DFT results

## Au (Fm-3m), -0.75% uniaxial strain along [111]
PBEsol results
volume per atom: 17.0 Å³ per atom
expt.: unstrained Au (Fm-3m): volume = 16.96 Å³/atom (diffraction)

## FeRuGa6 (Pmn21)
B3LYP results
compression modulus: 102 GPa

## AlInO2Cl2 (Pmm2)
r2SCAN+D3(BJ) results
conduction-band effective mass: 0.43 m0

## AgAuCuSbTe4 (P222), lattice parameters set to AgAuCuVTe4 values
HISS results
calculated band gap: 0.00 eV

## HfAuGa intermetallic (F-43m)
PBEsol results
conduction-band effective mass: 0.36 m0

## La6LuScO2 (lanthanum lutetium scandium oxide) (Fm-3m), under biaxial strain of -0.5% in the (001) plane
HISS+SOC results
calculated band gap: 0.00 eV

## Ca2AlNbO6 (calcium aluminum niobium oxide) (I4/m)
DD-r2SCANH+SOC results
calculated minimum direct band gap: 5.919 eV

## TiNbIn intermetallic (I4mm)
PET-OMat-S (machine-learned potential) results
E_f: -0.04 eV per atom

## ordered Hf0.5Zr0.5O2 (Pc)
PBEsol results
volume per atom: 11.1 Å³ per atom

## Zn2InGa3O8 (zinc indium gallium oxide) (R-3m)
HSE06 results
calculated band gap: 3.81 eV

## rock-salt MgSe, +3.6% uniaxial deformation along [001]
r2SCAN+D3(BJ) results
lowest zone-center optical phonon frequency (negative if imaginary): 116.0 cm^-1
average high-frequency dielectric constant: 5.752
n_avg (long-wavelength limit, mean over directions): 2.398
optical anisotropy Δn (ne − no): 0.023
expt.: unstrained MgSe (halite type, Fm-3m): refractive index = 2.48 (at 589 nm); unstrained MgSe (rock-salt, Fm-3m): electronic permittivity = 5.95

## SiP (R-3m), under biaxial strain of -2% in the (0001) plane
HSE06+D3(BJ) results
calculated minimum direct band gap: 2.908 eV
expt.: unstrained SiP (Cmc21): band gap = 1.71 eV

## K5AuAs2 (R-3m)
MACE-MPA-0+D3(BJ) (machine-learned potential) results
remark: without LO-TO splitting
top zone-centre optical mode: 199 cm^-1

## ScAlO3 (scandium aluminum oxide) (Pmn21)
PBEsol results
E_f: -3.07 eV per atom

## Li2Ba2ZrS5 (lithium barium zirconium sulfide) (C2/m), under biaxial strain of -1% in the (001) plane
PBEsol results
lowest zone-center optical phonon frequency (negative if imaginary): 56.90 cm^-1

## In2Al3P4Sb (R3m)
HSE06 results
E_f: -0.43 eV per atom

## KRb3Cl4F4 (Amm2)
HSE06 results
calculated minimum direct band gap: 4.768 eV

## zinc-blende AlP, +1.2% uniaxial deformation along [111]
PBEsol results
energy difference ΔE with respect to the unstrained lattice: 1.307 meV atom⁻¹
uniaxial stress (+ tensile, − compressive): 1.748 GPa

## ordered In2.5Ga0.5S4 (I-4), at 6 GPa
HISS results
volume per atom: 19.5 Å³ per atom

## LiAgZnGeTe4 (I-4)
MACE-MPA-0 (machine-learned potential) results
E_f: -0.36 eV per atom

## Rb2ZnCl4 (rubidium zinc chloride) (I4/mmm)
vdW-DF-cx results
C33: 53.09 GPa
C44: 7.13 GPa
polycrystalline Poisson's ratio ν (Hill average): 0.307
longitudinal sound speed in the polycrystalline material: 3.648 km s⁻¹
aggregate shear-wave velocity VS: 1.925 km s⁻¹
ΘD (elastic): 212.4 K

## In3GaSe2S2 (R3m), -1.5% uniaxial deformation along [11-20]
DD-RSH-CAM+SOC results
calculated band gap: 1.87 eV

## BeCu2SnSe2S2 (C2)
SevenNet-0 (machine-learned potential) results
aggregate shear-wave velocity VS: 2.153 km s⁻¹
ΘD (elastic): 264.0 K

## ordered Sn0.125Si0.875 (R3), under biaxial strain of +1.5% in the (0001) plane
SCAN0 results
volume per atom: 19.7 Å³ per atom

## BaSrGe (F-43m)
r2SCAN results
remark: without LO-TO splitting
top zone-centre optical mode: 115 cm^-1

## wurtzite ZnS (P63mc), -3% uniaxial deformation along [1-100]
PBEsol results
volume per atom: 18.9 Å³ per atom
expt.: unstrained ZnS (P63mc): volume = 19.81 Å³/atom (diffraction)

## VCo3Al2 intermetallic (P4/mmm), +2.4% strain along [001], no Poisson relaxation
HSE06 results
remark: doubtful: the run may have ended in a false, metastable or unconverged electronic or spin state
lowest zone-center optical phonon frequency (negative if imaginary): -325.4 cm^-1

## tetrataenite (NiFe), [001]–[100] shear strain: +3.6%
EAM (force field) results
remark: without LO-TO splitting
top zone-centre optical mode: 303 cm^-1

## Zr2Co (I4/mmm)
PET-OMat-S (machine-learned potential) results
C44: 31.37 GPa
polycrystalline Poisson's ratio ν (Hill average): 0.351
longitudinal sound speed in the polycrystalline material: 4.670 km s⁻¹
aggregate shear-wave velocity VS: 2.237 km s⁻¹
ΘD (elastic): 284.0 K
expt.: Zr2Co (I4/mcm): Debye temperature = 260 K (polycrystal, calorimetric, T^3 term of low-temperature specific heat at 9 T); Zr2Co (tetragonal CuAl2-type, I4/mcm): transverse speed of sound = 1.736 km/s (300 K, ultrasonic sound velocity)

## Ga2AlP2As (I-4m2), at 4 GPa
SCAN results
volume per atom: 20.4 Å³ per atom

## AlIn2GaPSb3 (Pm)
r2SCAN+D3(BJ) results
density of states within about 0.4 eV of the Fermi energy: 0.084 states/eV per atom
E_mix (ref. In3GaPSb3 and Al3GaPSb3, both Amm2): 16.99 meV atom⁻¹

## 1T-TiSe2 (P-3m1), -1.2% uniaxial deformation along [1-100]
HSE12s results
calculated band gap: 0.00 eV
expt.: unstrained TiSe2 (1T, normal (undistorted) phase, P-3m1): band gap = 0.08 eV (single crystal, ARPES)